Simulation summary

We ran r²SCAN, with a whole hole on Cu<sub>3</sub>GdBa<sub>2</sub>O<sub>6</sub> in P4/mmm and found that its cross-section at the first peak of the O K edge with a whole hole is 0.467 Mb, its first peak of the O K edge with a whole hole is 530.16 eV, its first inflection of the O K edge with a whole hole is 529.0 eV and its tallest peak of the O K edge with a whole hole is 535.6 eV.
We ran isotropic Eliashberg theory in r²SCAN on Ti<sub>4</sub>ScN<sub>5</sub> in C2/m and found that its superconducting temperature by isotropic Eliashberg theory is 5.9 K.
When the (111) surface of Ni3RhGa4 in P4/mmm (no spin) is calculated with PBEsol, the surface energy is 1.4 J/m².
When CdGa2Se4 in I4/m is calculated with r²SCAN+rVV10, the shear modulus is 13 GPa and the Young's modulus is 33 GPa.
When Na3RuH7 in P42/mnm is calculated with HSE06, the volume is 11 Å³ per atom. Experiment gives it a volume of 11.13 Å³/atom (diffraction).
We ran r²SCAN+rVV10 on a (041) slab of AlTl<sub>3</sub>Cl<sub>6</sub> in Cmc2<sub>1</sub> and found that its surface energy is 0.2 J/m².
When a (1-12) slab of ordered SiSe<sub>0.25</sub>S<sub>0.75</sub> in P-1 is calculated with r²SCAN+rVV10 (remark: perhaps lowered by a distortion), the surface energy is 0.2 J/m².
We ran r2SCAN on Cu<sub>6</sub>CaGe<sub>2</sub> in C2/m and found that its calculated band gap is 0.0 eV.
We ran Boltzmann equation in r²SCAN+U on Mn<sub>3</sub>NiMgO<sub>8</sub> in R-3m (remark: without scattering by spins) and found that its ratio of the best direction's lattice thermal conductivity to the worst's at 300 K by the Boltzmann equation in r2SCAN+U is 2.22, its lattice thermal conductivity in its worst direction at 300 K by the Boltzmann equation in r2SCAN+U is 10.28 W/(m K) and its mean lattice thermal conductivity in r2SCAN+U at 300 K is 18.64 W/(m K).
When BaZrTeO6 in P-31c is calculated with r2SCAN, the shear modulus is 38 GPa and the Young's modulus is 100 GPa.
When tetragonal Fe<sub>2</sub>B in I4/mcm is calculated with Meep, on r²SCAN, the contrast of the mask's dense lines is 94.9 % and the mask's difference in best focus between two pitches is 7.4 nm.
We ran r2SCAN on the (201) surface of Ta4GaSi in P4/mcc and found that its surface energy is 2.8 J/m².